{"compound": "WRhCo2", "space_group": "P4/mmm, tetragonal", "method": "DFT (PBEsol)", "net magnetization [Bohr magnetons per atom]": 0.1}
{"compound": "Mn6O", "space_group": "P-31m", "system": "+1.5% uniaxial strain along [0001]", "method": "CHGNet 0.3.0 (machine-learned potential)", "remark": "doubtful: it relaxed to a cell whose proportions differ from the given one's by over 8%", "strain energy E_s [meV/atom]": 1.727, "uniaxial tensile stress (negative in compression) [GPa]": 3.570}
{"compound": "MnBi2Te4", "system": "2D sheet", "method": "DFT (PBE)", "unit-cell parameter a [Å]": 4.341, "average nearest-neighbor distance ⟨d_NN⟩ [Å]": 3.003, "thickness d from the bottommost to the topmost atom [Å]": 10.89}
{"compound": "Na2BaMgP2O8", "space_group": "P-3, trigonal", "method": "DFT (PBE)", "wavenumber of the lowest-lying optical phonon at the Brillouin zone centre (negative if imaginary) [cm⁻¹]": 78.26, "average electronic part of the relative permittivity": 2.790, "n_∞ (orientational average)": 1.670, "refractive index difference n_e − n_o": -0.008}
{"compound": "Li2TlAl", "space_group": "Fm-3m, cubic", "method": "r2SCAN+rVV10", "formation energy from the elements [eV atom⁻¹]": -0.1}
{"compound": "Ba2ZrTiO6", "space_group": "P4/mmm", "system": "-1.6% uniaxial strain along [110]", "method": "SevenNet-l3i5 (machine-learned potential)", "V/N [A^3/atom]": 14}
{"compound": "TiMoAlC", "space_group": "P-3m1, trigonal", "system": "(0001) in-plane biaxial strain of +3%, no out-of-plane cell relaxation", "method": "DFT (PBEsol)", "wavenumber of the lowest-lying optical phonon at the Brillouin zone centre (negative if imaginary) [cm⁻¹]": 88.66}
{"compound": "Nb2W2MoS10", "system": "2D sheet", "method": "GFN1-xTB (tight binding)", "calculated bandgap energy [eV]": 0.0}
{"compound": "PdNi3", "space_group": "R-3m, rhombohedral", "method": "EAM (force field)", "wavenumber of the lowest-lying optical phonon at the Brillouin zone centre (negative if imaginary) [cm⁻¹]": 72.77}
{"compound": "4H-ZnS", "method": "DFT (PBEsol)", "calculated direct gap E_g,dir [eV]": 2.122, "measured": "band gap 3.85 eV (4H)"}
{"compound": "Ga3SbBi2", "space_group": "P3m1, trigonal", "method": "DFT (PBEsol)", "remark": "doubtful", "mass density [g/cc]": 6.775}
{"compound": "ZrSnSe4", "space_group": "P-3m1, trigonal", "method": "PBE+D3(BJ)", "V/N [A^3/atom]": 25}
{"compound": "CdS", "space_group": "P63mc, hexagonal", "method": "DFT (PBEsol)", "remark": "doubtful", "average electronic part of the relative permittivity": 6.393, "measured": "CdS (hexagonal, P63mc): electronic permittivity 5.3 (298 K)"}
{"compound": "NiFe", "space_group": "Pmmn", "system": "+2% biaxial strain in the (001) plane", "method": "LDA (VWN)", "net magnetization [Bohr magnetons per atom]": 1.6, "measured": "unstrained NiFe (alloy, Fm-3m): saturation moment per atom 1.64 μB (magnetic induction)"}
{"compound": "VTe2", "system": "sheet", "method": "DFT (LDA)", "remark": "doubtful", "density of states within about 0.2 eV of the Fermi energy [states/eV per atom]": 0.768, "DOS spin polarization near E_F [%]": -18.50}
{"compound": "ordered VTa0.5Nb0.5O4", "space_group": "Imm2, orthorhombic", "system": "under uniaxial strain of -0.8% in the [010] direction", "method": "DFT (PBE)", "unit-cell parameter a [Å]": 6.684, "cell length b [Å]": 6.637, "unit-cell edge length c [Å]": 6.022, "mass density [g/cc]": 6.262, "average nearest-neighbor distance ⟨d_NN⟩ [Å]": 1.977, "d_min(V–first shell) [Å]": 1.968}
{"compound": "AuSbH4", "space_group": "Cmmm", "system": "at 4.5 GPa", "method": "PBE+D3(BJ)", "V/N [A^3/atom]": 11}
{"compound": "α-RbAlF4", "space_group": "P4/mbm, tetragonal", "method": "DFT (LDA)", "V/N [A^3/atom]": 13, "measured": "volume 13.74 Å³/atom (diffraction)"}
{"compound": "Al4PAs3", "space_group": "Amm2", "method": "DFT (LDA)", "hole effective mass m_h* harmonically averaged over directions [mₑ]": 0.260, "VRH shear modulus G [GPa]": 44.37, "VRH-averaged elastic modulus E [GPa]": 111.8, "ν_VRH": 0.260, "empirical-model Hv [GPa]": 6.700}
{"compound": "ordered HgSe0.8Te0.2", "space_group": "I-4m2, tetragonal", "system": "under uniaxial strain of -1% in the [001] direction", "method": "Stillinger-Weber (force field)", "strain energy E_s [meV/atom]": 0.321, "uniaxial tensile stress (negative in compression) [GPa]": -0.351}
{"compound": "CsSnI2Br", "space_group": "P4/mmm, tetragonal", "system": "under biaxial strain of +0.8% in the (001) plane", "method": "MACE-MPA-0+D3(BJ) (machine-learned potential)", "V/N [A^3/atom]": 45}
{"compound": "ordered MgS0.5Se0.375Te0.125", "space_group": "P3m1, trigonal", "system": "under biaxial strain of +2.25% in the (0001) plane", "method": "DFT (PBE)", "calculated bandgap energy [eV]": 1.4}
{"compound": "Ti2Si3C3Sn2", "space_group": "R3m, rhombohedral", "method": "rev-vdW-DF2", "formation energy from the elements [eV atom⁻¹]": 0.3}
{"compound": "ZnSnN2", "space_group": "P-6m2, hexagonal", "method": "r2SCAN+rVV10", "density of states within about 0.2 eV of the Fermi energy [states/eV per atom]": 0.232}
{"compound": "Al6P4SbAs", "space_group": "Cm", "method": "DFT (PBEsol)", "calculated direct gap E_g,dir [eV]": 0.992}
{"compound": "MnCoPt2", "space_group": "Pmmm, orthorhombic", "system": "under uniaxial strain of -1.2% in the [100] direction", "method": "DFT (PBEsol)", "calculated bandgap energy [eV]": 0.0}
{"compound": "Li3Te4TaO12", "space_group": "P1", "system": "-1.5% biaxial strain in the (001) plane", "method": "DFT (PBE)", "average electron effective mass [mₑ]": 1.37}
{"compound": "Cs2ZrBr3I3", "space_group": "R3m", "method": "TPSS", "hole effective mass m_h* harmonically averaged over directions [mₑ]": 0.815}
{"compound": "CaH2O2", "system": "sheet", "method": "DFT (PBEsol)", "thickness d from the bottommost to the topmost atom [Å]": 4.191, "unit-cell parameter a [Å]": 3.582, "average distance from the Ca site to its 6 nearest neighbors [Å]": 2.354}
{"compound": "NiO", "space_group": "P4/nmm, tetragonal", "method": "DFT (LDA)", "wavenumber of the lowest-lying optical phonon at the Brillouin zone centre (negative if imaginary) [cm⁻¹]": 178.9}
{"compound": "2H-SiC", "space_group": "P63mc, hexagonal", "system": "under uniaxial strain of +1% in the [0001] direction", "method": "DFT (PBE)", "remark": "without LO-TO splitting", "top zone-centre optical mode [cm⁻¹]": 800, "measured": "unstrained SiC (3-layer polytype, F-43m): highest zone-centre phonon 795 cm⁻¹ (Raman)"}
{"compound": "W2Si3C5", "space_group": "P3m1, trigonal", "method": "DFT (PBEsol)", "density of states within about 0.2 eV of the Fermi energy [states/eV per atom]": 0.352}